optB86b-vdW predicts that monoclinic chromic chloride has a theoretical Eg of 1.56 eV. As measured, it has an optical gap of 3.1 eV (monoclinic layered, optical transmission).
LC-ωPBE predicts that rocksalt thulium(II) telluride (4f electrons treated as valence, r2SCAN+U geometry) has a theoretical Eg of 5.00 eV. Experimentally, TmTe (Fm-3m) has a band gap of 0.3 eV (4f-5d gap).
G0W0 from HSE06 gives elemental silicon (Si) (with r2SCAN cell and atomic positions) a theoretical Eg of 1.45 eV. Experimentally, it has a band gap of 1.12 eV (298 K).
HSE06+D3 predicts that 2-manganese tetraphosphide [P-1] has a theoretical Eg of 1.63 eV. Measurements on MnP4 (monoclinic 8-layer (8L), C2/c) find a band gap of 0.28 eV (single crystal, thermal gap, twice the resistivity activation energy, resistivity vs temperature).